First-principles data

HSE03 run on CuSiP2 (space group I-42d, tetragonal) finished: computed band gap = 0.00 eV
DFT (r2SCAN) run on CdZn2HgSSe3 (space group Cm, monoclinic), -1.5% biaxial strain in the (001) plane finished: volume = 24.5 Å³/atom
hybrid DFT (HSE06) run on Cd4SeTe3 (space group Pm, monoclinic), -0.5% biaxial strain in the (001) plane finished: computed band gap = 1.30 eV
hybrid DFT (HSE06) run on intermetallic CaLaIr2 (space group Fm-3m, cubic) finished: formation energy = -0.36 eV/atom
DFT (r2SCAN) run on iron copper phosphide FeCuP (space group P4/nmm, tetragonal) finished: density of states within about 0.2 eV of the Fermi level = 0.448 states/eV per atom
r2SCAN+D3(BJ) run on CaPS3 (space group R-3, rhombohedral) finished: volume = 23.5 Å³/atom
DFT (r2SCAN) run on potassium lithium titanium telluride K2Li2TiTe4 (space group C222, orthorhombic) (remark: doubtful) finished: mean electron effective mass = 1.80 m_e
DFT-PBEsol run on Zn2SSe (space group P3m1), +1% biaxial strain in the (0001) plane, other dimensions held finished: computed band gap = 1.41 eV
DFT (r2SCAN) run on hafnium vanadium silicide HfVSi (space group P4/nmm, tetragonal) finished: formation energy = -0.78 eV/atom
WC run on scandium indium aluminum nitride Sc2InAlN4 (space group P2/m, monoclinic) (remark: doubtful) finished: hole mass (harmonic mean over directions) = 0.847 m_e
r2SCAN+SOC run on copper zinc tin selenide Cu2ZnSnSe4 (space group I-42m, tetragonal) finished: volume = 23.1 Å³/atom; vs experimental value: volume = 22.93 Å³/atom (diffraction)
DFT (r2SCAN) run on K2AuBr2Cl2 (space group Cmmm), -1.5% biaxial strain in the (001) plane, other dimensions held (remark: without LO-TO splitting) finished: highest zone-center phonon frequency = 268 cm-1